## rhombohedral TiF3 (R-3c)
r2SCAN0 results
calculated band-gap energy: 3.88 eV

## Ba2B6O9(OH)4 (P2_1, monoclinic)
MS2 results
cell length a: 6.840 Å
cell parameter along the b axis: 8.711 Å
c-axis length: 8.493 Å
β: 100.72 degrees

## Sr4V2O4(Se2O5)(SeO3)4 (Fdd2), on the r2SCAN structure
mBJ results
calculated band-gap energy: 3.31 eV
experiment: band gap 2.66 eV (powder, UV-vis diffuse reflectance)

## thio-LISICON Li4GeS4
BLYP results
calculated band-gap energy: 2.34 eV
experiment: band gap 4.13 eV (orthorhombic)